Computed values

rhombohedral Sr2Cd4TlIn (R-3m)
functional: DFT-PBEsol
remark: doubtful
lattice constant c: 25.82 Å

rhombohedral TiVC2 (R-3m), +2% biaxial strain in the (11-20) plane
functional: DFT-r2SCAN
lattice constant c: 14.99 Å
density: 5.212 g/cm³
mean distance to the nearest neighbour: 2.115 Å
shortest distance from Ti to its first shell of neighbours: 2.158 Å
longest distance from Ti to its first shell of neighbours: 2.186 Å
strain normal to the (11-20) plane: -0.973 %

CsSnI2Br perovskite (P4/mmm), +1% uniaxial strain along [100]
functional: DFT-PBEsol
lattice constant c: 5.746 Å
density: 4.389 g/cm³
mean distance to the nearest neighbour: 3.234 Å
shortest distance from I to its first shell of neighbours: 3.088 Å
longest distance from I to its first shell of neighbours: 3.121 Å
mean transverse strain: -0.098 %

hexagonal Mg2Pt (P6_222), -2% biaxial strain in the (10-10) plane
functional: DFT-r2SCAN
lattice constant c: 12.90 Å
density: 7.404 g/cm³
mean distance to the nearest neighbour: 2.686 Å
shortest distance from Mg to its first shell of neighbours: 2.646 Å
longest distance from Mg to its first shell of neighbours: 3.574 Å
strain normal to the (10-10) plane: 1.512 %

tetragonal FeIr2Ni4Ge (P4/mmm), -1.5% biaxial strain in the (100) plane
functional: DFT-PBE
lattice constant c: 3.705 Å
density: 12.73 g/cm³
mean distance to the nearest neighbour: 2.505 Å
shortest distance from Fe to its first shell of neighbours: 2.530 Å
longest distance from Fe to its first shell of neighbours: 2.600 Å
strain normal to the (100) plane: 1.215 %

tetragonal perovskite barium titanate
functional: DFT-r2SCAN
remark: doubtful
lattice constant c: 4.085 Å
shortest distance from Ti to another atom: 1.844 Å
experiment: a = 3.999, c = 4.039 Å (tetragonal perovskite, powder XRD)

NiAs-type PtSn (P6_3/mmc), -2% uniaxial strain along [11-20]
functional: DFT-PBEsol
lattice constant c: 5.450 Å
density: 13.06 g/cm³
mean distance to the nearest neighbour: 2.731 Å
shortest distance from Sn to its first shell of neighbours: 2.737 Å
longest distance from Sn to its first shell of neighbours: 2.740 Å
mean transverse strain: 0.774 %
experiment: unstrained PtSn (NiAs type (B8), P63/mmc): a = 4.111, c = 5.439 Å (X-ray diffraction); unstrained PtSn (niggliite, nickeline group, P63/mmc): density = 13.18 g/cm³

Ta2S5 (Pmmn)
functional: DFT-PBEsol
remark: doubtful
lattice constant c: 5.601 Å

tetragonal CuS (copper(II) sulfide) (P4_2/mmc), +0.8% uniaxial strain along [100]
functional: DFT-PBEsol
lattice constant c: 5.914 Å
density: 4.543 g/cm³
mean distance to the nearest neighbour: 2.266 Å
shortest distance from S to its first shell of neighbours: 2.264 Å
longest distance from S to its first shell of neighbours: 2.270 Å
experiment: unstrained CuS (covellite, P63/mmc): density = 4.68 g/cm³ (specific gravity)

hexagonal vanadium disilicide, -2.4% uniaxial strain along [11-20]
functional: DFT-r2SCAN
lattice constant c: 6.344 Å
density: 4.825 g/cm³
mean distance to the nearest neighbour: 2.470 Å
shortest distance from Si to its first shell of neighbours: 2.462 Å
longest distance from Si to its first shell of neighbours: 2.664 Å
mean transverse strain: 0.336 %
experiment: unstrained VSi2 (C40, P6222): a = 4.56, c = 6.36 Å; unstrained VSi2 (CrSi2 type, P6222): density = 4.71 g/cm³ (X-ray)

tetragonal PbZrO2Se (P4mm), -1% biaxial strain in the (100) plane
functional: DFT-PBE
lattice constant c: 6.098 Å
density: 6.863 g/cm³
mean distance to the nearest neighbour: 2.297 Å
shortest distance from Se to its first shell of neighbours: 2.599 Å
longest distance from Se to its first shell of neighbours: 2.599 Å
strain normal to the (100) plane: 0.803 %

rhombohedral NaLiTaVO6 (R3), +2.4% biaxial strain in the (11-20) plane
functional: DFT (LDA)
lattice constant c: 13.68 Å
density: 5.628 g/cm³
mean distance to the nearest neighbour: 1.875 Å
shortest distance from V to its first shell of neighbours: 1.723 Å
longest distance from V to its first shell of neighbours: 1.762 Å
strain normal to the (11-20) plane: -1.663 %